{"compound": "YInRu2O7 (yttrium indium ruthenium oxide)", "space_group": "Imma", "method": "HSE06", "remark": "not the ground state", "volume [Å³/atom]": 11.5}
{"compound": "Cd5Zn2Se2Te5", "space_group": "R3m", "method": "PBEsol", "volume [Å³/atom]": 30.7}
{"compound": "HfOI2", "space_group": "R3m", "method": "rev-vdW-DF2", "volume [Å³/atom]": 23.7}
{"compound": "intermetallic LaPtAu2", "space_group": "C2/c", "method": "r2SCAN", "volume [Å³/atom]": 21.7}
{"compound": "TiSnPtSe6 (titanium tin platinum selenide)", "space_group": "P3m1", "method": "rev-vdW-DF2", "volume [Å³/atom]": 23.0}
{"compound": "intermetallic Nb5MoCo4", "space_group": "P4/mmm", "system": "-1% equibiaxial strain in (001)", "method": "r2SCAN", "volume [Å³/atom]": 14.4}
{"compound": "Ag3C (silver carbide)", "space_group": "P6322", "method": "PET-OMat-S (machine-learned potential)", "volume [Å³/atom]": 15.7}
{"compound": "intermetallic CoPtNi3Al3", "space_group": "Amm2", "system": "+1% equibiaxial strain in (010)", "method": "PBEsol", "volume [Å³/atom]": 12.1}
{"compound": "intermetallic MgRh4In3", "space_group": "Cmmm", "method": "r2SCAN", "volume [Å³/atom]": 16.1}
{"compound": "intermetallic TaMoIr2Co4", "space_group": "Cmmm", "system": "[001] axis strained uniaxially by +1.5%", "method": "PET-OMat-S (machine-learned potential)", "volume [Å³/atom]": 13.0}
{"compound": "Hf2Ni2AlAs (hafnium nickel aluminum arsenide)", "space_group": "I-42d", "system": "[001] axis strained uniaxially by +1%", "method": "PBEsol", "volume [Å³/atom]": 16.5}
{"compound": "BaNiGe3", "space_group": "I4mm", "method": "MACE-MPA-0 (machine-learned potential)", "volume [Å³/atom]": 20.9}
{"compound": "NiSiP2", "space_group": "P-4m2", "method": "GAM", "volume [Å³/atom]": 16.8}
{"compound": "YPd2Ge2", "space_group": "I4/mmm", "method": "r2SCAN-L", "volume [Å³/atom]": 18.4}
{"compound": "intermetallic Sr4AuIn3", "space_group": "Pmm2", "method": "r2SCAN", "volume [Å³/atom]": 34.1}
{"compound": "NaInSe2 (sodium indium selenide)", "space_group": "I-42d", "method": "PBEsol", "volume [Å³/atom]": 29.9, "experiment": "NaInSe2 (R-3m): volume = 23.79 Å³/atom (diffraction)"}
{"compound": "FeRhPd2", "space_group": "P4/mmm", "system": "spins parallel", "method": "r2SCAN", "volume [Å³/atom]": 14.1}
{"compound": "AgCd2GaSe4", "space_group": "Cm", "system": "+2% biaxial strain in the (010) plane", "method": "SevenNet-0+D3(BJ) (machine-learned potential)", "volume [Å³/atom]": 27.1}
{"compound": "Hf6ZrTiP2 (hafnium zirconium titanium phosphide)", "space_group": "P4/mmm", "method": "r2SCAN+D3(BJ)", "volume [Å³/atom]": 22.1}
{"compound": "WRuNi2Ge2 (tungsten ruthenium nickel germanide)", "space_group": "P4mm", "method": "HSE06", "volume [Å³/atom]": 13.3}
{"compound": "intermetallic NiPtAg4Cu10", "space_group": "Pm", "system": "[001] axis strained uniaxially by -3%", "method": "r2SCAN", "volume [Å³/atom]": 13.1}
{"compound": "RuNiPt6", "space_group": "I4/mmm", "method": "r2SCAN", "volume [Å³/atom]": 14.6}
{"compound": "C2F6Hg2O6S2", "space_group": "P-1", "system": "3 GPa", "method": "rVV10", "volume [Å³/atom]": 12.9, "experiment": "C2F6Hg2O6S2 (P-1) at ambient pressure: volume = 15.53 Å³/atom (diffraction)"}
{"compound": "intermetallic Ru5Ni3", "space_group": "Cmmm", "method": "SevenNet-0 (machine-learned potential)", "volume [Å³/atom]": 12.8}